Calculated properties

Compound, Symmetry, Case, Theory, Remark, Volume [Å³/atom], measured
trigonal CaMn2P2, No. 164, -, HSE06, doubtful: it relaxed to a cell whose proportions differ from the given one's by over 8%, 21, -
chalcopyrite CuAlS2, I-42d, -, mBEEF, -, 18, volume = 18.38 Å³/atom (diffraction)
cubic NaCdP, No. 216, -, LDA, -, 20, -
monoclinic Zn4AsPN6, No. 8, under biaxial strain of +1% in the (010) plane, PBEsol+D3(BJ), -, 11, -
rhombohedral CsKIn2Cl6, No. 146, -, PBEsol, -, 31, -
rhombohedral V3C2, No. 167, -, r²SCAN+SOC, -, 10, -
Ag2HgGeTeS3, Cm, -, MACE-MPA-0 (machine-learned potential), -, 26, -
cubic ordered InAs0.25P0.75, No. 221, uniaxial strain ε = -1% along [110], PET-OMat-S (machine-learned potential), -, 22, -
trigonal CdZnSeTe, No. 156, under biaxial strain of -3% in the (0001) plane, PBEsol, -, 27, -
rhombohedral SrAgCuZn, No. 160, -, r²SCAN+D3(BJ)-ATM, -, 22, -
Ta, Im-3m, -0.5% biaxial strain in the (111) plane, MS-B86bl, -, 18, unstrained Ta (Im-3m): volume = 18.06 Å³/atom (diffraction)
tetragonal Mg2SiGeP4, No. 82, -, PET-OMat-S (machine-learned potential), -, 22, -
Sr2Pd2Au2Si3Ge, C2, -, r2SCAN, -, 19, -
tetragonal Mg3Cu2Tl, No. 123, -, HSE06, -, 19, -
tetragonal NbCo2B2, No. 139, -, r2SCAN, -, 10, -
trigonal Hf2Zr2C, No. 164, -, HSE12s, -, 19, -
hexagonal MgRh6Si4, No. 187, -, r2SCAN, -, 14, -
cubic AgPbSb, No. 216, -, PET-OMAD-S (machine-learned potential), -, 27, -
hexagonal Hf2InN, No. 194, -, optB88-vdW, -, 17, -
cubic TiMnIrSn, No. 216, -, HSE12, -, 15, -
trigonal Al4N3P, No. 156, at a pressure of 12 GPa, r2SCAN, -, 12, -
monoclinic CaIn2S3O, No. 8, -, PBEsol, -, 21, -
tetragonal Cs2TeO4 (cesium tellurate), No. 121, -, SevenNet-0+D3(BJ) (machine-learned potential), -, 34, -
rhombohedral LiAgTa2S6, No. 146, -, r2SCAN, -, 20, -
monoclinic ScGa2Zr3N6, No. 12, -, MACE-MPA-0 (machine-learned potential), -, 12, -
CuZn3, I4/mmm, -, r²SCAN+SOC, -, 13, -
trigonal BaSr2ZnSi2O8, No. 164, under biaxial strain of -2.25% in the (11-20) plane, r2SCAN, -, 13, -
S, C2/m, -, PET-MAD-S 1.6+D3(BJ) (machine-learned potential), -, 24, "S (Fddd): volume = 26.15 Å³/atom (293 K, diffraction)"
monoclinic Zn6S5Te, No. 8, uniaxial strain ε = +2% along [010], r²SCAN+D4, -, 21, -
cubic MgY3C, No. 221, uniaxial strain ε = +2% along [110], PBEsol, -, 24, -
trigonal NaTlS, No. 156, -, PBEsol, -, 27, -
orthorhombic SrMgS4, No. 23, -, PBEsol, -, 21, -